formula  space group  case  method  remark  computed smallest direct gap [eV]  experiment
NaO  P-62m  -  GGA-PBEsol  -  2.343  -
Pb3ZrTi2O9  Pmm2  +1% equibiaxial strain in (001)  HSE  -  3.619  -
InTe  P63/mmc  -  PBEsol+D3(BJ)  doubtful: the gap is so narrow that the bands may be crossed or inverted  0.474  InTe (P63/mmc): band gap = 1.8 eV (film, 2 layers, scanning tunnelling spectroscopy)
Ba3ZrSn2O9  P4/mmm  +2.4% equibiaxial strain in (001)  GGA-PBEsol  -  1.276  -
HfGeTi2O8  P2  -  GLLB-SC  -  5.032  -
Rb2GeS3  C2/m  -  PBE0@PBE  -  4.113  -
WAs2O7  P21/c  +1.6% equibiaxial strain in (010)  GGA-PBE  -  2.741  -
alpha-BiFeO3  -  -  GGA-PBE  -  1.038  -
ScTeCl  -  sheet, +2% biaxial strain in its plane  HSEsol  -  2.449  -
monoclinic HfO2  P21/c  -  PBE0@PBE  -  6.673  smallest direct gap = 5.61 eV (monoclinic, powder, 300 K, diffuse reflectance)
antifluorite Rb2Se  Fm-3m  +2.4% equibiaxial strain in (110)  GW (G0W0@PBE)  -  3.391  -
WSe2  -  free-standing 2D crystal  HSEsol  -  2.052  -
LiPF6  R-3  -  HSE06@PBE  -  10.09  -
anatase TiO2  I41/amd  -  GGA-PBEsol  -  2.414  smallest direct gap = 3.5 eV (anatase)
K3ZnH5  I4/mcm  +1.5% equibiaxial strain in (001)  HSE06@PBE  -  4.843  -
Sr3ReH7  P63/mmc  +1.5% uniaxial strain along [0001]  HSE06@PBE  -  1.850  -
CdPSe3  R-3  +1% equibiaxial strain in (0001)  r2SCAN+D3(BJ)  -  1.876  -
Bi2S3  Pnma  +1% uniaxial strain along [010]  PBE+D3(BJ)  -  1.228  Bi2S3 (Pnma): smallest direct gap = 1.7 eV (electrodeposited film)
PtSe2  -  free-standing 2D crystal, uniaxial strain of +1% in the sheet plane, transverse to the shortest primitive vector  HSE06@PBE  -  2.058  -
HfGeSi2O8  I-4m2  in the HfZrSi2O8 lattice  HSE  -  2.300  -
orthorhombic MgSiN2  -  +1.2% equibiaxial strain in (010)  PBE0@PBE  -  6.461  MgSiN2 (Pna21): smallest direct gap = 6.35 eV (film, optical transmittance)
zinc-blende SiGe  F-43m  +2.4% equibiaxial strain in (110)  GW (G0W0@PBE)  -  1.478  -
PbSiO3  Pm-3m  -  PBE0@PBE  -  4.939  -
Ga3AlIn2N6  P31m  under uniaxial strain of +3% in the [1-100] direction  HSE06@PBE  -  2.253  -
In6WO12  R-3  under uniaxial strain of -0.5% in the [1-100] direction  HSE06@PBE  -  3.658  -
ZrGeO4  Cmmm  -  GW (G0W0@PBEsol)  -  3.026  -
CuGaSeTe  I212121  -  HSE06+D3(BJ)-ATM  -  1.265  CuGaSeTe (I-42d): band gap = 1.5 eV (film, optical transmittance and reflectance)
cubic SrTiO3  -  (001) in-plane biaxial strain of +2%, no out-of-plane cell relaxation  GGA-PBE  -  2.105  unstrained SrTiO3 (perovskite, Pm-3m): smallest direct gap = 3.75 eV (ellipsometry)
Pb2ZrHfO6  P4mm  -  revPBE  -  2.584  -
Al2PAs  P3m1  in the Ga2PAs lattice  GGA-PBEsol  -  2.089  -
Ca2AsF  R-3m  -  GGA-PBE  -  0.851  -
SnGeSiN4  Cm  -1% equibiaxial strain in (001)  PBE0@PBE  -  3.040  -